Crystal  Symmetry  System  Theory  Remark  Result  expt.
ordered Ge0.4Si0.6  Cm, #8  at p = 2 GPa  HSE06  -  theoretical direct gap Eg,dir 1.490 eV  -
NaSbS2  R-3m, #166  -  LDA (VWN)  doubtful  hole conductivity effective mass (directional harmonic mean) 0.695 m_0  -
CsOs2O6  Fd-3m, #227  (001)-plane biaxial strain: -1.5%  PBEsol  -  D(E) averaged from about 0.4 eV below to about 0.4 eV above EF 0.580 states/eV per atom; total energy per atom referenced to zero strain 5.771 meV/atom; avg. in-plane stress (+ = tension) -4.177 GPa  -
BiPd  R-3m, #166  -  PW91  -  D(E) averaged from about 0.2 eV below to about 0.2 eV above EF 0.459 states/eV per atom; mean carrier speed at the Fermi energy 8.979 10⁵ m/s  -
AlBN2  P-62m, #189  -  rev-vdW-DF2  -  mean atomic volume 11 Å3/atom  -
Cu2CoMnO4  I-4m2  -1% biaxial strain in the (001) plane  PBEsol  -  lattice parameter a 4.018 Å; cell parameter along the c axis 9.234 Å; ρ 6.795 g/cm3; average nearest-neighbor distance ⟨dNN⟩ 1.980 Å; shortest Co–neighbor distance in the first coordination shell 1.937 Å; distance from cobalt to the furthest atom in its first coordination sphere 2.035 Å  -
Ba2TiTaO6  P4/mmm, #123  (001)-plane biaxial strain: -2%  PBEsol  -  theoretical bandgap energy 0.0 eV  -
Ge2Au2Te5  P-3m1, #164  -  LAK  -  theoretical bandgap energy 0.0 eV  -
TaMo2N3  P-3m1, #164  (10-10)-plane biaxial strain: -1.5%  r²SCAN  -  D(E) averaged from about 0.4 eV below to about 0.4 eV above EF 0.393 states/eV per atom  -
ordered W0.5Mo0.5S2  Pmma, #51  at p = 2 GPa  GFN1-xTB (tight binding)  -  theoretical direct gap Eg,dir 1.780 eV  W0.5Mo0.5S2 (alloy, 2H, P63/mmc) at ambient pressure: smallest direct gap 1.94 eV (80 K, reflectance spectroscopy)
TaNbO5  I4mm, #107  -  PBEsol  -  theoretical bandgap energy 1.3 eV  -
MnBi2Te4  R-3m, #166  uniaxial ε_[11-20] = -4.5%, ε⊥ = 0  PBE+D3(BJ)  -  total magnetic moment per atom 0.7 μB/atom  -
ordered Ga0.5Al0.5As  Cm, #8  -  LDA  -  theoretical direct gap Eg,dir 0.988 eV  -
CsKSnF6  P3m1  -  PBEsol  doubtful  hole conductivity effective mass (directional harmonic mean) 7.511 m_0  -
NaSb  P4/mmm  -  PBEsol  -  mean carrier speed at the Fermi energy 11.21 10⁵ m/s  -
SrMg2  P6_3/mmc, #194  -  LDA  -  lowest optical-branch frequency at the BZ center (negative for an imaginary mode) 63.97 cm-1  -
RuPtIr4Si6  I-42m, #121  -  PBEsol  -  D(E) averaged from about 0.4 eV below to about 0.4 eV above EF 0.537 states/eV per atom  -
YScAlN3  P21  on the lattice of YGaAlN3  WC  -  theoretical bandgap energy 2.5 eV  -
ordered Ge0.5Sn2.5N4  F-43m, #216  under uniaxial strain of +1.5% in the [001] direction  r²SCAN  -  mean atomic volume 13 Å3/atom  -
HfZrTiN3  P3m1, #156  (0001)-plane biaxial strain: -1.5%  PET-OMat-S (machine-learned potential)  -  total energy per atom referenced to zero strain 6.711 meV/atom; avg. in-plane stress (+ = tension) -6.489 GPa  -
ordered W0.5Mo0.5O2  P-6m2, #187  -  LDA  -  average electron effective mass 0.64 m_0  -
Cd3Pr  R-3m, #166  ε_biax = +2% in the (0001) plane, all other strains zero  PBE  -  max. atomic spin moment ms 2.189 μ_B  -
LaTiNO2  Pmma, #51  -  MACE-MPA-0 (machine-learned potential)  -  mean atomic volume 12 Å3/atom  -
B2 CoAl  Pm-3m  -1% biaxial strain in the (001) plane  LDA  -  mean atomic volume 11 Å3/atom  -